First-principles data

Experiment gives VIr (P4/mmm) a volume of 13.79 Å³/atom (diffraction).
Task: estimate the DFT-r2SCAN result for L10 VIr [P4/mmm] (non-spin-polarized).
Answer: volume per atom 14 A^3/atom

When Ba3SrNb2O9 (P63/mmc) is measured, the volume is 16.33 Å³/atom (diffraction).
Task: estimate the DFT-r2SCAN result for Ba3SrNb2O9 [P63/mmc].
Answer: volume per atom 17 A^3/atom

Task: estimate the r2SCANh result for Mg8Ga15AlSi8As32 [I-4].
Answer: volume per atom 23 A^3/atom

Task: estimate the DFT-r2SCAN result for monoclinic Ce$_2$Ni$_5$B$_4$ [C2/m].
Answer: volume per atom 12 A^3/atom

Q: What does DFT-r2SCAN give for Ti2TaMo2 [I4/mmm]?
A: The volume per atom is 17 A^3/atom.

Task: estimate the DFT-r2SCAN result for orthorhombic Y$_4$Ge$_5$Si$_2$ [C222$_1$].
Answer: volume per atom 21 A^3/atom

Q: What does DFT-r2SCAN give for Hf2AlB [P63/mmc]?
A: The volume per atom is 18 A^3/atom.

Q: What does DFT-r2SCAN give for orthorhombic Ba$_2$Ta$_2$O$_7$ [Cmcm]?
A: The volume per atom is 15 A^3/atom.